First-principles data

DFT-HSE06 predicts that KSi$_{2}$N$_{3}$ in Cmc2$_{1}$, No. 36 has a theoretical minimum direct band gap of 5.49 eV. DFT-PBE gives Zr$_{2}$TiZn in Fm$\bar{3}$m, No. 225 a highest magnetic moment on any atom of 1.17 Bohr magnetons, a spontaneous magnetization of 0.00 T, an unsigned degree of spin polarisation at E$_{F}$ of 0.0 % and an E(lowest non-FM order) − E(FM) of -47 meV per magnetic atom. r2SCAN0 gives microcline KAlSi$_{3}$O$_{8}$ a volume of 13.8 Å^3/atom. DFT-r2SCAN predicts that Rb2Pt3S4 in Fddd has a volume of 25.4 Å^3/atom. When Rb2Pt3S4 (Fmmm) is measured, the volume is 25.59 Å³/atom (diffraction). DFT-r2SCAN predicts that lead fluoride (PbF$_{2}$) in Fm$\bar{3}$m, No. 225 has a density ρ of 7.84 g cm⁻³ and an atomization energy per atom of 4.08 eV atom⁻¹. In the lab, it shows a density of 7.763 g/cm³ (fluorite, single crystal, 291 K). In the lab, PbF2 (phase not stated) shows a cohesive energy of 244.2 kcal/mol. DFT-HSE06 predicts that BaNiSb$_{2}$ in Pmma, No. 51 has a theoretical band gap of 0.00 eV. r2SCAN+rVV10 gives Ag$_{3}$I$_{2}$Br in I4/mmm, No. 139 a volume of 26.6 Å^3/atom. DFT-PBE gives orthorhombic LaScTa2N5 in #63 a net spin moment of 0.00 Bohr magnetons per atom. DFT-r2SCAN predicts that HfH3 in Fm-3m has a volume of 6.7 Å^3/atom. r2SCAN+U gives Li$_{2}$MoTcO$_{6}$ in R3, No. 146 a ΔE$_{f}$ of -2.03 eV atom⁻¹. DFT-r2SCAN gives sodium lanthanum oxide (NaLaO$_{2}$) in I4$_{1}$/amd, No. 141 a density ρ of 4.90 g cm⁻³, an E$_{hull}$ (compound itself excluded from the hull) of -80 meV/atom and an atomization energy per atom of 5.56 eV atom⁻¹. DFT-r2SCAN gives K$_{2}$Np$_{4}$O$_{13}$ in I4/mmm, No. 139 a highest magnetic moment on any atom of 1.03 Bohr magnetons, a spontaneous magnetization of 0.00 T and an E(lowest non-FM order) − E(FM) of -22 meV per magnetic atom.